Calculated properties

With DFT (PBEsol), we obtain for monoclinic Pt2SnSiS2 (space group P21) an effective mass of electrons of 0.25 mₑ. Calculations on orthorhombic AgNCO (space group Cmcm) (+0.8% biaxial strain in the (010) plane) with EV93 yield a computed electronic band gap of 2.28 eV. Measurements on unstrained AgNCO (Cmcm) find an optical gap of 4.0 eV (optical). Calculations on Ga2Te5 (space group I4/m) with PET-OMAD-S (machine-learned potential) yield an average volume per atom of 30.0 Å³ per atom. Calculations on tetragonal NiZn2Si (space group I4/mmm) (on the lattice of NiCu2Si) with BLYP yield an electronic density of states near the Fermi level (within about 0.2 eV) of 0.365 states/eV per atom, an average v_F of 7.267 10⁵ m/s and a largest single-site spin moment (m_max) of 0.000 μ_B. Calculations on cubic Mg3AsCl3 (space group Pm-3m) with hybrid DFT (HSE06) yield a computed smallest valence-to-conduction band gap at the same k-point of 3.127 eV. With optB86b-vdW, we obtain for hexagonal Pt2Te (space group P63/mmc) a computed electronic band gap of 0.00 eV. With PET-MAD-S 1.6 (machine-learned potential), we obtain for tetragonal Sr3AsFBr2 (space group P4/mmm) a ΔH_f of -2.38 eV/atom. Calculations on orthorhombic TaRh2B4 (space group Immm) (-0.75% uniaxial strain along [001]) with HISS yield an electronic density of states near the Fermi level (within about 0.2 eV) of 0.163 states/eV per atom, a strain energy E_s of 0.895 meV/atom and a uniaxial tensile stress (negative in compression) of -4.062 GPa. Calculations on B2 NiMn (+0.8% uniaxial strain along [110]) with PBEsol+DMFT yield a maximum dynamically screened moment of a d shell in the paramagnetic state of 3.641 μ_B and a maximum short-time (τ = 0) d-shell moment of 3.773 μ_B. Calculations on tetragonal Mn4Fe2GeSi (space group P-4m2) (at 8 GPa) with PET-OMat-S (machine-learned potential) yield an average volume per atom of 10.9 Å³ per atom. With HISS, we obtain for orthorhombic TiWPtAl3 (space group Amm2) (remark: without LO-TO splitting) a maximum zone-center phonon frequency (no LO-TO splitting) of 387 cm-1. Calculations on trigonal CsK2Br3 (space group P-3m1) with SevenNet-l3i5 (machine-learned potential) yield a C44 of 8.32 GPa, a Poisson's ratio (Hill) of 0.299, a longitudinal wave velocity of the polycrystalline aggregate of 2.559 km/s, a transverse sound velocity v_t of the polycrystalline aggregate of 1.371 km/s and an elastic-constant Debye temperature T_D of 131.3 K. With TM, we obtain for Al3BP3Sb (space group P3m1) (at 2 GPa) an electronic density of states near the Fermi level (within about 0.2 eV) of 0.154 states/eV per atom. Calculations on hexagonal TiN (titanium mononitride) (space group P-6m2) (on the lattice of MoN) with DFT (PBEsol) yield a net magnetic moment μ of 0.28 μ_B/atom. With SevenNet-0 (machine-learned potential), we obtain for trigonal Ba2CoZnO2Se2 (space group P3m1) (remark: not the ground state; without LO-TO splitting) a maximum zone-center phonon frequency (no LO-TO splitting) of 504 cm-1. Calculations on cinnabar-type mercuric telluride (+3.6% shear strain between [11-20] and [0001]) with DFT (r2SCAN) (remark: without LO-TO splitting) yield a maximum zone-center phonon frequency (no LO-TO splitting) of 180 cm-1. In the lab, HgTe (zinc blende, F-43m) shows a highest zone-centre phonon of 116 cm⁻¹ (film, 1.5 K, resonant Raman scattering).